Simulation summary

Calculations on MnO (manganese(II) oxide) (R-3m) (uniaxial strain ε = +2% along [11-20]) with rigid-ion Morse (force field) yield an average volume per atom of 11.0 Å^3/atom. In experiments on unstrained MnO (Fm-3m), the volume is 10.97 Å³/atom (diffraction).

Calculations on NiAs-type NiTe (P63/mmc) (-1.5% biaxial strain in the (0001) plane) with GGA-PBEsol yield an average volume per atom of 17.4 Å^3/atom. Experiment gives unstrained NiTe (P63/mmc) a volume of 18.45 Å³/atom (diffraction).

Calculations on cubic potassium ferrite (in the KAlO2 lattice) with GGA-PBEsol yield a density of states within about 0.2 eV of the Fermi energy of 0.491 states/eV per atom, a spin polarization near the Fermi level of -40.56 % and a largest local magnetic moment (spin contribution) of 2.081 μB. In experiments on unstrained KFeO2 (Pbca), the ordered moment is 3.91 μB (for Fe, neutron powder diffraction).

Calculations on AsIn2P (R3m) ((11-20) biaxial strain, ε = +1.2%) with GFN1-xTB (tight binding) yield an average volume per atom of 27.6 Å^3/atom.

With PBE+D3, we obtain for LiAgCl2 (R-3m) an elastic stiffness c11 of 35.64 GPa, an elastic stiffness c12 of 11.25 GPa, an elastic stiffness c13 of 14.80 GPa, an elastic stiffness c33 of 130.4 GPa and an elastic stiffness c44 of -4.27 GPa.

With PBE+U, we obtain for AuCoF6Tl2 (P-1) a magnetic moment per atom of 0.00 μB/atom.

Calculations on Co2C (dicobalt carbide) (Pnnm) ((001) biaxial strain, ε = +3.6%) with PET-OMAD-S (machine-learned potential) yield an elastic strain energy of 27.25 meV per atom and an average in-plane stress (tensile positive) of 12.57 GPa.

With rev-vdW-DF2, we obtain for AgW (Pm-3m) (at a pressure of 4 GPa) (remark: without LO-TO splitting) a maximum zone-center phonon frequency (no LO-TO splitting) of 168 cm⁻¹.

With PET-OMat-S (machine-learned potential), we obtain for Fe2Nb3V3 (R3m) a modulus of rigidity (Hill average) of 60.83 GPa, an E_VRH of 164.5 GPa, an elastic stiffness c11 of 261.3 GPa, an elastic stiffness c12 of 140.2 GPa, an elastic stiffness c13 of 155.3 GPa and an elastic stiffness c33 of 247.2 GPa.

With DFT-LDA, we obtain for PbSiF6 (R-3) (+0.5% biaxial strain in the (10-10) plane) a cell parameter along the c axis of 14.01 Å, a density of 5.756 g cm⁻³, a ⟨d_NN⟩ of 1.780 Å, a d_min(Pb–first shell) of 2.459 Å, a longest Pb bond length in the first coordination shell of 2.466 Å and an ε_zz (z normal to the (10-10) plane) of -0.459 %.

With r2SCAN meta-GGA, we obtain for CoNiSi (F-43m) a magnetic moment per atom of 0.63 μB/atom.

With HSE06@PBE, we obtain for InB5Al2N8 (I-4m2) a theoretical energy band gap of 4.42 eV.

Calculations on Li3Ni2O6Sb (C2/m) (C2/m-type order, 67% pairs of dissimilar atoms) with MACE-MPA-0 (machine-learned potential) yield an average volume per atom of 9.7 Å^3/atom. As measured, Li3Ni2O6Sb (C2/m) has a volume of 9.40 Å³/atom (298 K, diffraction).

With SevenNet-l3i5 (machine-learned potential), we obtain for matlockite ClFPb ((001) biaxial strain, ε = +3%) an average volume per atom of 21.5 Å^3/atom. As measured, unstrained ClFPb (P4/nmm) has a volume of 20.40 Å³/atom (diffraction).

Calculations on As2In3P (I-4m2) ((001) biaxial strain, ε = +1.5%) with SevenNet-l3i5 (machine-learned potential) (remark: without LO-TO splitting) yield a maximum zone-center phonon frequency (no LO-TO splitting) of 305 cm⁻¹.

Calculations on wolframite-type nickel tungstate with GGA-PBEsol yield an electron band mass of 0.88 m_e.

Calculations on ZnO (F-43m) with DFT-LDA yield an average volume per atom of 11.2 Å^3/atom. Experimentally, ZnO (P63mc) has a volume of 11.90 Å³/atom (293 K, diffraction).

With DFT-LDA, we obtain for B5N6Sc (P-62m) (remark: doubtful: it includes the strain energy of another functional's geometry) a formation energy per atom of -1.27 eV per atom.

Calculations on orthorhombic tungsten diphosphide (+2.4% biaxial strain parallel to (001), zero out-of-plane strain) with GGA-PBE yield a ⟨d_NN⟩ of 2.307 Å, a d_min(W–first shell) of 2.534 Å and a longest W bond length in the first coordination shell of 2.573 Å.

Calculations on AgNaO (P4/nmm) with GGA-PBEsol yield an average volume per atom of 14.6 Å^3/atom. Experimentally, AgNaO (I-4m2) has a volume of 17.37 Å³/atom (diffraction).

With DFT-LDA, we obtain for CsI (Fm-3m) (remark: without LO-TO splitting) a maximum zone-center phonon frequency (no LO-TO splitting) of 72 cm⁻¹. Experiment gives CsI (Pm-3m) a highest zone-centre phonon of 63.7 cm⁻¹ (give or take 1.7).

With GGA-PBEsol, we obtain for 2H-silicon carbide (wurtzite input cell) a relative total energy (R3m phase taken as zero) of -744.1 meV per atom.

Calculations on K2S5Si3Sr8 (Fmm2) with RPBE (remark: doubtful) yield a density of states within about 0.4 eV of the Fermi energy of 0.474 states/eV per atom.

Calculations on CPbSeSi (R3m) (at a pressure of 2 GPa) with HSE06@PBE yield a theoretical minimum vertical band gap of 1.558 eV.